First-principles data

At the rev-vdW-DF2 level, Sn5Ge3 in Cm shows a density of states within about 0.2 eV of the Fermi level of 0.097 states/eV per atom.
According to PBE, SrGaSnH in P3m1 has a volume of 22.6 Å³ per atom. Measurements on it find a volume of 22.59 Å³/atom (diffraction).
According to PBE, Ta2TiSi6 in C222 has a volume of 14.5 Å³ per atom.
At the PBE level, CoAg3Cu2 in P4mm (under 1.5 GPa pressure) shows a volume of 14.6 Å³ per atom.
According to PBEsol, beta-Si3N4 in P63/m (under 20 GPa pressure) has a lowest optical phonon at the zone centre (negative if imaginary) of 155.7 cm⁻¹ and a mean electronic relative permittivity of 4.223. Experimentally, Si3N4 (P63/m) at ambient pressure has an electronic permittivity of 4.
At the PBE level, CdMgSSe in P3m1 shows a volume of 26.4 Å³ per atom.
At the B3LYP level, LaTiNO2 in Pmma shows a theoretical smallest direct gap of 2.207 eV.
According to LDA, TaNbN in Cm (-0.8% biaxial strain parallel to (001)) has a density of states within about 0.2 eV of the Fermi level of 0.366 states/eV per atom.
At the PBE level, IrPtSi2 in P21/m shows a shortest distance from Ir to its first shell of neighbours of 2.409 Å and a longest distance from Ir to its first shell of neighbours of 3.031 Å.
According to PBE0, Hf2ZrTiO8 in P-4m2 (+2.4% biaxial strain parallel to (001)) has a theoretical smallest direct gap of 4.714 eV.
At the HSE06@PBE level, a 2D sheet of PtSSe shows a theoretical band gap of 2.25 eV.
According to rev-vdW-DF2, CdSnO2 in P4mm has a theoretical band gap of 0.59 eV.
At the MACE-MPA-0 (machine-learned potential) level, MnCo in P-6m2 shows a volume of 10.5 Å³ per atom.
At the LDA level, Cd3In2GeO8 in Cm (uniaxial [100] strain of -3%, laterally clamped) (remark: doubtful) shows an energy relative to the unstrained cell of 9.873 meV/atom.
According to PBEsol, CoNi2Cu in P2/m has a volume of 10.6 Å³ per atom.
According to r2SCAN, GeZnTe2 in R-3m has a density of states within about 0.2 eV of the Fermi level of 0.270 states/eV per atom and a mean Fermi velocity of 6.815 10⁵ m/s.
At the GFN1-xTB (tight binding) level, In2Ga2As3Sb in P3m1 (remark: without LO-TO splitting) shows a highest zone-center phonon of 249 cm⁻¹.
According to CHGNet 0.3.0 (machine-learned potential), In3AlP2As2 in Cm (+4.5% biaxial strain in the (100) plane) has an energy relative to the unstrained cell of 15.10 meV/atom and a mean in-plane stress, positive in tension of 2.171 GPa.
At the WC level, a 2D sheet of InSbSeTe2 (remark: doubtful: it includes the strain energy of another functional's geometry) shows a formation energy of -0.20 eV per atom.
According to rev-vdW-DF2, Sc4C2Ge in R3m has a density of 3.541 g/cm³, a mean distance to the nearest neighbour of 2.304 Å, a lattice constant a of 3.654 Å, a lattice constant c of 33.64 Å and a mean distance from the Sc site to its first shell of neighbours of 2.289 Å.
At the PBE level, a 2D sheet of TiSe2 (in-plane ε_xx = ε_yy = -1.2%) shows a work function of 5.33 eV.
According to SCAN, rhombohedral BaTiO3 ((10-10) biaxial strain, ε_∥ = +1.6%, ε_⊥ = 0) has an electron effective mass of 2.30 electron masses. Experimentally, BaTiO3 (P4mm) has an electron mass of 6.5 m_e (n-type).
According to mBJ, orthorhombic FeSe2 ([001] axis strained uniaxially by -1.5%) (remark: doubtful) has a theoretical smallest direct gap of 1.454 eV.
According to SevenNet-0 (machine-learned potential), Sr3BPO3 in P63/mmc (on the lattice of Ba3BPO3) has a bulk modulus of 30 GPa.